Calculated properties

Task: estimate the PET-OMAD-S (machine-learned potential) result for BeHg$_3$S$_4$ (beryllium mercury sulfide) in P$\bar{4}$3m.
Answer: volume 21.9 Å³/atom

Experimentally, ScK2CsP2O8 (P-3m1) has a volume of 14.72 Å³/atom (293 K, diffraction).
Q: What does HSE06 hybrid DFT give for ScK$_2$CsP$_2$O$_8$ in P$\bar{3}$m1?
A: The volume is 14.9 Å³/atom.

Experiment gives unstrained Bi2S3 (Pnma) a volume of 24.91 Å³/atom (diffraction).
Task: estimate the optB88-vdW result for bismuthinite (Bi2S3) in Pnma (-2.4% uniaxial strain along [001]).
Answer: volume 25.2 Å³/atom

Q: What does r2SCAN meta-GGA give for Ag$_2$CuNbTe$_4$ (silver copper niobium telluride) in P$\bar{4}$2m?
A: The volume is 30.7 Å³/atom.

Task: estimate the r2SCAN meta-GGA result for Cu$_3$Zn intermetallic in P6$_3$/mmc.
Answer: volume 11.9 Å³/atom

Q: What does r2SCAN meta-GGA give for Ge5SSeTe3 in Cm?
A: The volume is 25.9 Å³/atom.

Q: What does rev-vdW-DF2 give for ordered Hf$_{1.5}$Ti$_{0.5}$Pb in Fmm2?
A: The volume is 23.0 Å³/atom.

Q: What does HSE06 hybrid DFT give for InKF$_2$Cl$_2$ in P4/mmm?
A: The volume is 24.0 Å³/atom.

Task: estimate the PET-OMAD-S (machine-learned potential) result for Si$_3$Se$_4$ in C2/m.
Answer: volume 20.2 Å³/atom

Q: What does HSE06 hybrid DFT give for ordered TiTa$_{2.5}$Nb$_{0.5}$ in I4/mmm?
A: The volume is 17.7 Å³/atom.

Task: estimate the r2SCAN meta-GGA result for Ac1 Ba1 I1 O2 in I4mm.
Answer: volume 27.4 Å³/atom

Experiment gives unstrained WP2 (Cmc21) a volume of 14.64 Å³/atom (diffraction).
Q: What does MS-B86bl give for tungsten diphosphide in Cmc2$_1$ (under biaxial strain of -1% in the (001) plane)?
A: The volume is 14.4 Å³/atom.